First-principles data

Compound; Space group; Theory; Volume [Å³ per atom]; lab value
A15 Ta3Au; Pm-3n; PET-OMat-S (machine-learned potential); 17.9; volume 17.78 Å³/atom (diffraction)
MgZnO2; P3m1; SCAN; 11.7; -